First-principles data

formula	space group	system	functional	remark	result	experimental value
Sr2ZnO2Br2	C2/m	-0.5% (100) biaxial strain	PBEsol	without LO-TO splitting	top optical phonon 686 cm⁻¹	-
MgSn2GeO4	I4mm	-	MVS	-	hole mass (harmonic mean over directions) 1.134 m_e	-
La2FeAlO6	I4/m	+3% biaxial strain in the (001) plane, other dimensions held	HISS	not the ground state; without LO-TO splitting	top optical phonon 727 cm⁻¹	-
ZnY2F8	C2/m	-	B3LYP	without LO-TO splitting	top optical phonon 568 cm⁻¹	-
CaP3	C2/m	-	r²SCAN	-	lowest optical phonon at the zone centre (negative if imaginary) 66.07 cm⁻¹	-
CdZn4Se3Te2	R3m	-	r²SCAN	-	calculated smallest direct gap 0.458 eV	-
Cd2GeSiP4	I-4	lattice parameters set to Cd2GeSiAs4 values	HSE06	-	calculated band gap 1.35 eV	-
MgHg3Se3Te	Pmm2	-	PBEsol	-	lowest optical phonon at the zone centre (negative if imaginary) 15.38 cm⁻¹	-
Sn7Se5Te2	R-3m	lattice parameters set to Pb7Se5Te2 values	PBEsol	without LO-TO splitting	top optical phonon 137 cm⁻¹	-
TiAuZnGa	Pmmm	-	PET-OMAD-S (machine-learned potential)	-	shear modulus (Hill average) 46.67 GPa; Young's modulus (Hill average) 124.3 GPa; Poisson's ratio (Hill average) 0.332; longitudinal speed of sound in a polycrystal 4.248 km/s; transverse speed of sound in a polycrystal 2.132 km/s; elastic Debye temperature 286.4 K	-
TaMo3	P2/m	-	MS-PBEl	-	density of states within about 0.2 eV of the Fermi level 0.439 states/eV per atom; mean Fermi velocity 7.387 10⁵ m/s	-
LaZr3N4	Pm-3m	-	N12-SX	-	calculated band gap 0.00 eV	-
rock-salt InAs	Fm-3m	+2% biaxial strain in (001), no Poisson relaxation	r²SCAN	-	mean distance to the nearest neighbour 2.842 Å; shortest distance from As to its first shell of neighbours 2.842 Å; longest distance from As to its first shell of neighbours 2.898 Å	-
PtAu3	Pm-3m	lattice parameters set to PtPd3 values	r²SCAN	-	resistivity at 300 K 2.1 μΩ cm	-
Sc2MoSi5	I4mm	-	PBEsol+DMFT	-	largest lasting moment of a d shell in the paramagnet 0.162 μB; largest instantaneous moment of a d shell 1.714 μB; mass enhancement of the quasiparticles 1.060	-
Sn3PtO8	Immm	-	MVS	-	mean electron mass 0.36 electron masses	-
Li6OTe2	Fm-3m	-	PBEsol	-	calculated band gap 1.09 eV	-
MgSc3Ru2	P4/mmm	-	PBEsol	doubtful	density of states within about 0.2 eV of the Fermi level 0.658 states/eV per atom	-
Y5Sc3O4	C2	-	HSE06	-	volume 18.4 Å³ per atom	-
wurtzite ZnO	P63mc	-3% biaxial strain in the (10-10) plane	HSE06	-	calculated smallest direct gap 2.517 eV; mean in-plane stress, positive in tension -5.821 GPa	unstrained ZnO (P63mc): band gap 3.4 eV
In2Ga4P3As3	P3m1	-	PET-OMat-S (machine-learned potential)	-	bulk modulus 61 GPa	-
ZnCN2	R-3m	-1.6% (11-20) biaxial strain	r²SCAN	-	calculated smallest direct gap 3.744 eV	-
NaCl-type YAs	-	-	PBEsol	-	shear modulus (Hill average) 55.47 GPa; Young's modulus (Hill average) 136.2 GPa; elastic constant C11 201.9 GPa; elastic constant C12 23.85 GPa; elastic constant C44 40.01 GPa; highest zone-centre vibration of the computed cell 203.2 cm⁻¹	-
Cd2Hg2SeTe3	Pmm2	-	PET-OMat-S (machine-learned potential)	without LO-TO splitting	top optical phonon 150 cm⁻¹	-